Computed values

[LDA] rock-salt BaTe (Fm-3m): calculated E_gap = 1.3 eV
[PBEsol] trigonal YAlO3 (P3m1): volume = 12 Å3/atom; vs experiment: YAlO3 (P63/mmc): volume 12.34 Å³/atom (diffraction)
[r2SCAN] monoclinic NbPdCo2Si4 (Pm), at 8 gigapascals: DOS within ~0.2 eV of E_F = 0.417 states/eV per atom
[PBE] monoclinic KSbS2 (C2/c), +3.38% [001]/[010] shear strain: reciprocal of the direction-averaged inverse hole effective mass = 1.000 m₀
[PBE] trigonal GaYN2 (P3m1): formation energy = -0.9 eV atom⁻¹
[revPBE] monoclinic MnTi2S2Se2 (C2/m): magnetization M = 0.5 Bohr magnetons per atom
[PET-OMat-S+D3(BJ) (machine-learned potential)] monoclinic Ag2BiSbS4 (C2/m): volume = 21 Å3/atom
[PET-MAD-S 1.6 (machine-learned potential)] CdMg4SSe4 (Imm2): incompressibility = 50 GPa
[PET-MAD-S 1.6 (machine-learned potential)] tetragonal Hg4STe3 (P-4m2): incompressibility = 42 GPa
[PBE+SOC] InS, atomically thin sheet, uniaxial strain of +1.5% in the sheet plane, transverse to the shortest primitive vector, no Poisson relaxation: effective mass of electrons = 0.24 m₀
[PET-OMat-S (machine-learned potential)] Zn3Mg3N4 (P2/m): incompressibility = 102 GPa
[PBE] rhombohedral LaSc2BiO6 (R32): formation energy = -2.9 eV atom⁻¹
[PBE] rhombohedral Ge7Si3 (R3m): elastic stiffness constant C13 = 27.22 GPa, elastic stiffness constant C33 = 151.5 GPa, elastic stiffness constant C44 = 46.26 GPa
[revPBE] monoclinic Ti5C2N3 (C2/m): DOS within ~0.2 eV of E_F = 0.357 states/eV per atom
[optB88-vdW] β-BiI (C2/m), -0.5% equibiaxial strain in (100): volume = 41 Å3/atom; vs experiment: unstrained BiI (C2/m): volume 39.78 Å³/atom (diffraction)
[r2SCAN] simple cubic Ge: DOS within ~0.2 eV of E_F = 0.438 states/eV per atom, average band velocity magnitude at E_F = 14.68 10⁵ m/s, Voigt–Reuss–Hill shear modulus = 30.68 GPa, Young's modulus (Voigt–Reuss–Hill average) = 81.69 GPa, elastic stiffness constant C11 = 168.7 GPa, elastic stiffness constant C12 = 36.63 GPa; vs experiment: Ge (Fd-3m): shear modulus 54.8 GPa, Young's modulus 132 GPa
[r²SCAN+rVV10] CuF2 (Pbca), +0.5% uniaxial strain along [100]: maximum site-projected spin moment = 0.743 Bohr magnetons, energy difference ΔE with respect to the unstrained lattice = 0.072 meV per atom, axial stress under uniaxial loading (tensile positive) = 0.427 GPa; vs experiment: unstrained CuF2 (monoclinic distorted rutile, P21/c): ordered moment 0.75 μB (for Cu, neutron powder diffraction)
[PBEsol] rhombohedral CuTaO3 (R-3c): D_calc = 8.868 g/cm^3, mean nearest-neighbour (NN) spacing = 1.978 Å, a = 5.168 Å, unit-cell edge length c = 14.21 Å, ⟨d⟩ from the Cu site to its 3 NNs = 1.973 Å
[rigid-ion Morse (force field)] tetragonal SrTiO3 (P4mm) (remark: doubtful): volume = 12 Å3/atom; vs experiment: SrTiO3 (Pm-3m): volume 11.91 Å³/atom (diffraction)
[PBE] tetragonal RuFe2Ni (P4/mmm), at 15 gigapascals: a = 2.962 Å, unit-cell edge length c = 5.174 Å, D_calc = 9.930 g/cm^3, mean nearest-neighbour (NN) spacing = 2.429 Å, shortest Ni–X distance (X in the first shell) = 2.412 Å, largest Ni–ligand distance in the first coordination shell = 2.962 Å
[PET-OMat-S (machine-learned potential)] Sb2Ga3AlP6 (P1): volume = 22 Å3/atom
[HSE06] β-Ge3N4 (P63/m), initial structure: P63: calculated E_gap = 3.4 eV
[PBEsol0] příbramite (CuSbSe2) (Pnma), +1.2% equibiaxial strain in (010): calculated E_gap = 1.8 eV; vs experiment: unstrained CuSbSe2 (Pnma): band gap 1.09 eV (approximate value)
[HSE06] rhombohedral Ag2Ta4O11 (R-3c): calculated direct band gap = 4.183 eV; vs experiment: band gap 3.9 eV (powder)
[PBEsol] trigonal CoRu (P3m1): volume = 12 Å3/atom
[r2SCAN] monoclinic Sn2Pb3SSe4 (Cm): D_calc = 7.047 g/cm^3, mean nearest-neighbour (NN) spacing = 2.865 Å, a = 13.56 Å, lattice parameter b = 6.082 Å, unit-cell edge length c = 9.597 Å, conventional unit cell angle β = 134.1 °
[MACE-MPA-0 (machine-learned potential)] tetragonal ZrNbN2 (P4/mmm), +1.2% equibiaxial strain in (001): energy difference ΔE with respect to the unstrained lattice = 5.753 meV per atom, mean in-plane stress (negative in compression) = 6.375 GPa
[PET-OMat-S (machine-learned potential)] rhombohedral In4PAs2Sb (R3m), -0.75% equibiaxial strain in (0001): volume = 30 Å3/atom
[PET-OMat-S (machine-learned potential)] rhombohedral Al2PSb (R3m), -1% equibiaxial strain in (0001) (remark: without LO-TO splitting): highest phonon wavenumber at q = 0 (without LO–TO splitting) = 406 cm⁻¹
[r2SCAN] CuInTe2 (P3m1): formation energy = -0.3 eV atom⁻¹; vs experiment: CuInTe2 (I-42d): formation enthalpy -107.1 kJ/mol, or -0.2775 eV/atom
[PBEsol] tetragonal In5AlP6 (P-4m2) (remark: doubtful): direction-averaged optical dielectric constant = 10.98, orientationally averaged refractive index in the long-wavelength limit = 3.313
[r2SCAN] tetragonal YTaO4 (I41md): effective mass of electrons = 1.07 m₀